Simulation summary

Compound, Space group, System, Theory, Remark, Theoretical bandgap energy [eV], experiment
GaAl7P8, Pm, +2% uniaxial strain along [010], HSE06, -, 2.31, -
CoSb6Te2, P-62m, on the lattice of CoAs6Te2, LDA, -, 0.00, -
CrNiP2, P-3m1, -, PBEsol, -, 0.00, -
In2GaBP4, Pm, -, PBE0@PBE, -, 1.62, -
barium indium niobate (Ba2InNbO6), P4/mmm, -, HSE03, -, 0.99, -
Mo2S3Se, P3m1, +1.2% shear strain between [11-20] and [0001], HSE06@PBE, -, 1.16, "Mo2S3Se (alloy, P63/mmc): optical gap = 1.79 eV (1 layer, photoluminescence)"
Li3AgCl3Br, I4mm, +2% uniaxial strain along [110], HSE06@PBE, -, 3.65, -
In3GaTe2Se2, F222, -, HSE06, -, 0.45, -
Pb2AsI, Amm2, -, HSE06@PBE, -, 0.50, -
WMoSe4, -, "sheet, +4% biaxial strain in its plane", LDA, -, 1.18, -
HfMoSi, Pnma, +6.75% shear strain between [010] and [001], PBE, -, 0.00, -
Ba2SnTiO6, P4/mmm, at 6 GPa, PBEsol, -, 1.94, -
CuIn5Se8, F-43m, -, r2SCAN+D4, -, 0.00, CuIn5Se8 (phase not stated): band gap = 1.32 eV (ordered vacancy compound)
Y2InGaO6, P-6m2, -, r2SCAN, -, 2.66, -
GaAl2PAs2, P3m1, -, GW (G₀W₀@PBE), -, 1.83, -
NaBiF4, R-3m, -, r2SCAN, -, 5.01, -
InTlTe, Pnma, on the lattice of AgTlTe, HSE06, -, 0.00, -
2H-WSSe, P63mc, -, LDA (VWN), -, 0.75, "WSSe (P3m1): optical gap = 1.89 eV (film, 1 layer, 4 K, reflectance contrast and photoluminescence)"
Al2BiAs, P-4m2, -, LDA, doubtful: the gap is so narrow that the bands may be crossed or inverted, 0.04, -
LiAlCl4, P-4m2, -, PBE0, -, 3.70, -
TiYAl2O6, P4/mmm, on the lattice of LuYAl2O6, PBEsol, -, 0.00, -
Zn2GeSiN4, Pc, +1.5% biaxial strain in the (010) plane, revPBE+D3(BJ), -, 2.68, -
ScInN2, R-3m, -, LDA, -, 1.78, -
PtSSe, P21/m, -, LDA (VWN), -, 0.00, -
lithium orthozirconate (Li4ZrO4), Cmcm, -, WC, -, 4.35, -
BAl3As4, Amm2, Amm2 order, PBEsol, -, 0.39, -
AlInN2, P-4m2, -, PBE0, -, 2.81, "Al0.5In0.5N (alloy, wurtzite, P63mc): optical gap = 2.56 eV (film, sputtered on sapphire, degenerate n-type 10^20-10^21 cm-3, Burstein-Moss shifted)"
BaMgC2O6, R-3c, -, PBE, -, 4.50, -
TaMnGe4, C2/m, +1.2% uniaxial strain along [010], PBEsol, -, 0.00, -
GaAlO3, R3m, on the lattice of InAlO3, HSE06, -, 3.22, "GaAlO3 (alloy, R-3c): band gap = 6.45 eV (film, XPS energy-loss onset)"
MnFePd3Ni3, Amm2, -, r2SCAN, -, 0.00, -
LiCoF4, P21/c, no spin, PBE+U, -, 1.77, -